Computed values

At the GGA-PBEsol level, lanthanum lutetium oxide (P2/c) (superlattice, 2/2 stacking) shows a conduction-band effective mass of 1.71 m_e.
At the PET-OMat-S (machine-learned potential) level, Ir2Ni3 (I4/mmm) shows a mean atomic volume of 12.4 Å^3/atom.
According to SevenNet-l3i5 (machine-learned potential), HfMn2Co2Zn (P-4m2) (superlattice, 2/2 stacking) has a mean atomic volume of 12.9 Å^3/atom.
At the HSE level, ordered Mg0.75Zn0.25S0.5Te0.5 (Pmm2) shows a conduction-band effective mass of 0.24 m_e.
At the PET-MAD-S 1.6 (machine-learned potential) level, PtGeSe (P213) shows a mean atomic volume of 18.6 Å^3/atom. When PtGeSe (Pca21) is measured, the volume is 18.24 Å³/atom (diffraction).
At the PBEsol+DMFT level, Sc6Ru4FeCo (P4/mmm) (1 + 1 superlattice) shows a largest local d moment surviving at long times in the paramagnet of 1.125 Bohr magnetons, a largest unscreened (instantaneous) d-shell local moment of 1.952 Bohr magnetons and a quasiparticle mass enhancement of 1.693.
According to TPSS, CaFe2Ni3 (P6/mmm) has a magnetic moment of 1.21 μ_B/atom.
At the HSE level, CeAuGe (P6_3mc) shows a computed band gap of 0.00 eV.
At the r2SCAN+SOC level, AgLaPdPtAl2 (P2/c) (superlattice, 2/2 stacking) shows an electronic density of states near the Fermi level (within about 0.4 eV) of 0.481 states/eV per atom.
At the TPSS level, SrCuAlN (P4/nmm) (remark: doubtful) shows an electronic density of states near the Fermi level (within about 0.4 eV) of 0.295 states/eV per atom.
At the r2SCAN+D3(BJ) level, ordered Si0.5Ge0.5SSe (C2/m) (superlattice, 2/2 stacking) shows a mean atomic volume of 26.8 Å^3/atom.
According to MACE-MPA-0 (machine-learned potential), Zr8MnNi (C2/m) (superlattice, 1/1 stacking) has a mean atomic volume of 20.5 Å^3/atom.
At the r²SCAN level, orthorhombic Ti3Sn shows a cell length a of 5.733 Å, a unit cell dimension b of 10.49 Å, a c of 4.735 Å, a ρ of 6.117 g/cm³, a mean distance to the closest neighbouring atom of 2.818 Å and a mean nearest-neighbour (NN) distance of tin for a coordination number of 12 of 2.940 Å. Experimentally, it has a = 5.87, b = 10.37, c = 4.76 Å (93 K, powder X-ray diffraction, on the paper's own axes). Experimentally, Ti3Sn (P63/mmc) has a density of 6 g/cm³.
According to r²SCAN, InBiV2O8 (P2/c) (2 + 2 superlattice) has a mean nearest-neighbour (NN) distance of bismuth for a coordination number of 8 of 2.443 Å and a mean nearest-neighbour (NN) distance of indium for a coordination number of 8 of 2.298 Å.
According to PBEsol+DMFT, CrCoCuIn (P4/mmm) (superlattice, 2/2 stacking) has a largest local d moment surviving at long times in the paramagnet of 4.039 Bohr magnetons and a largest unscreened (instantaneous) d-shell local moment of 4.168 Bohr magnetons.
At the SevenNet-0 (machine-learned potential) level, Nd2CdHg (P4/mmm) (1 + 1 superlattice) shows a Hill shear modulus of 9.89 GPa, an isotropic Young's modulus in the Voigt–Reuss–Hill (VRH) scheme of 27.98 GPa, a Poisson's ratio (Hill) of 0.415, an aggregate compressional wave velocity VP of 2.799 km s⁻¹, a vt (polycrystal) of 1.067 km s⁻¹ and a Debye temperature from elastic wave velocities of 117.6 K.